rock-salt rubidium hydride (Fm-3m) by PET-OMat-S (machine-learned potential) → B_0 11 GPa; vs experimental value: bulk modulus = 10 GPa (powder, high-pressure X-ray diffraction)
triclinic C10H14FeN4O12 (P-1), under 8 GPa by TASK → magnetic moment per atom 0.10 μB/atom
monoclinic As2Ca3La3PS3 (Cm) by PBEsol → E_form -1.80 eV atom⁻¹
CaCoS2O8 (C2/m), +1% uniaxial strain along [100] by BEEF-vdW → magnetic moment per atom 0.25 μB/atom